Co3ZrHf2 in P4/mmm, #123, (110) face, 4.4 Å thin film / PBEsol / total magnetic moment per atom 0.00 μB per atom
Zn2GeSiN4 in I-4, #82, In_Ge, 1/4 substitution / mBJ / calculated largest energy gap near the Fermi level 2.811 eV / calculated energy separation between the highest filled and lowest empty states 0.000 eV
BaCo2Ge2 in I4/mmm, (100) surface, 4.0 Å film / r2SCAN (remark: doubtful) / electron work function 4.39 eV
K2RbP in Fm-3m, #225, Bi_P, 1/8 substitution / r2SCAN / ΔE_sub -0.52 eV
GaBa in P6_3/mmc, #194, (11-20) face, 14.0 Å thin film / HSEsol (remark: doubtful: it includes the strain energy of another functional's geometry) / surface formation energy 0.59 J m⁻²
Pt2B in P6_3/mmc, #194 / HSE06 / density of states within about 0.4 eV of the Fermi energy 0.417 states/eV per atom
SrAs in P-6m2, #187, (11-20) face, 7.2 Å thin film / r2SCAN / average distance from each atom to its closest neighbor 2.808 Å / film thickness t from the outermost nuclear positions 4.750 Å / minimum interatomic distance 2.499 Å
Cu4FeS4 in I-42m, #121, Cu_S[0], 36-atom host supercell / r2SCAN / density of states within about 0.4 eV of the Fermi energy 0.316 states/eV per atom / spin polarization ratio near the Fermi energy 53.86 % / M_tot per cell 17 Bohr magnetons / highest spin magnetic moment among all atomic sites 3.297 Bohr magnetons
Rb3NaW2O8 in P-3m1, Ta substituting for W, 1 in 6 / EV93 / M_tot per cell 1 Bohr magnetons / highest spin magnetic moment among all atomic sites 0.323 Bohr magnetons
Nb3ZrC3 in R3m, #160, (11-20) face, 4.7 Å thin film / r2SCAN / surface formation energy 2.91 J m⁻²
α-germanium selenide in Pnma, #62, Bi_Se, 1/16 substitution / r²SCAN+rVV10 / ΔE_sub 1.85 eV
Ti2V2O7 in P-1, #2, (010) face, 5.0 Å thin film / HSEsol / conduction band minimum below the vacuum level 3.62 eV
Al15Ga6SiP20 in Cm, #8 / PBEsol / calculated largest energy gap near the Fermi level 1.060 eV / calculated energy separation between the highest filled and lowest empty states 0.000 eV
MnPd4Al5 in P4/mmm, (110) surface, 8.5 Å film / r2SCAN / surface formation energy 1.37 J m⁻²
CuZnBa4H12 in Cmmm, #65 / r2SCAN (remark: doubtful: the cell and its end members may not have kept one structure) / enthalpy of mixing ΔH_mix from the I4/mmm end members Ba2CuH6 and Ba2ZnH6 11.24 meV per atom
zinc indium sulfide in P6_3mc, #186 / LDA (remark: doubtful: the gap is so narrow that the bands may be crossed or inverted) / calculated E_g 0.11 eV; vs expt.: band gap = 2.4 eV (hexagonal, powder, UV-vis diffuse reflectance)
RuNb3 in Cmcm, #63, (001) face, 9.0 Å thin film / MS-B86bl / density of states within about 0.2 eV of the Fermi energy 0.952 states/eV per atom
Al6Ag5 in C2/m, #12 / PBEsol / density of states within about 0.4 eV of the Fermi energy 0.298 states/eV per atom / Voigt–Reuss–Hill shear modulus 43.06 GPa / E_VRH 113.4 GPa / Voigt-Reuss-Hill Poisson ratio ν_VRH 0.316 / longitudinal wave velocity of the polycrystalline aggregate 4.959 km/s / shear sound speed (polycrystalline) 2.570 km/s
ThCaRb2Se4 in P2/m, #10, V_Th[0], 32-atom host supercell / r2SCAN / M_tot per cell 4 Bohr magnetons
Ir7Co in Fm-3m, Rh substituting for Co, 1 in 4 / PBEsol (remark: doubtful) / ΔE_sub -0.33 eV
Al6RuFe in Pmn2_1, #31 / PBEsol / enthalpy of mixing ΔH_mix from the P42/mnm end members FeAl3 and RuAl3 4.848 meV per atom
InGaAl3N5 in Imm2, neutral Ga-on-In antisite, 50-atom cell, from the pure elements / r²SCAN+D3(BJ)-ATM / defect formation energy -1.29 eV
Al4MgCa in F-43m, #216 / OFR2 / density of states within about 0.4 eV of the Fermi energy 0.471 states/eV per atom
CoIrGe2 in Fm-3m, #225, (110) face, 4.2 Å thin film / PET-OMat-S (machine-learned potential) / surface formation energy 0.74 J m⁻²
In4ScY3 in P4/mmm, #123, (110) face, 12.9 Å thin film / HSE12s / density of states within about 0.2 eV of the Fermi energy 0.585 states/eV per atom
VNb4N5 in P-6m2, #187, H_N (site 2 of 3), 1/20 substitution / r²SCAN-L (remark: doubtful: it includes the strain energy of another functional's geometry) / ΔE_sub 4.52 eV
Cu2SrSi2 in I4/mmm, #139 / HSE06 (remark: doubtful: it includes the strain energy of another functional's geometry) / E_f -0.33 eV/atom
Cr5V4 in I4/mmm, #139, (110) face, 18.3 Å thin film / LDA / electron work function 5.08 eV
InBa3O in Pm-3m, #221, N_O, with 12.5% nitrogen / r²SCAN+D3(BJ)-ATM / density of states within about 0.4 eV of the Fermi energy 0.770 states/eV per atom
ScTeI in P3m1, #156, two-dimensional crystal, 1L nanosheet / HSE06+D3(BJ) (remark: doubtful) / conduction band minimum below the vacuum level 3.26 eV
Al4Cu3Co5Mn4 in P-43m, #215 / MACE-MPA-0 (machine-learned potential) / atomic volume 12.2 Å³ per atom
MoZnF6 in R-3, #148 / r2SCAN / E_f -2.65 eV/atom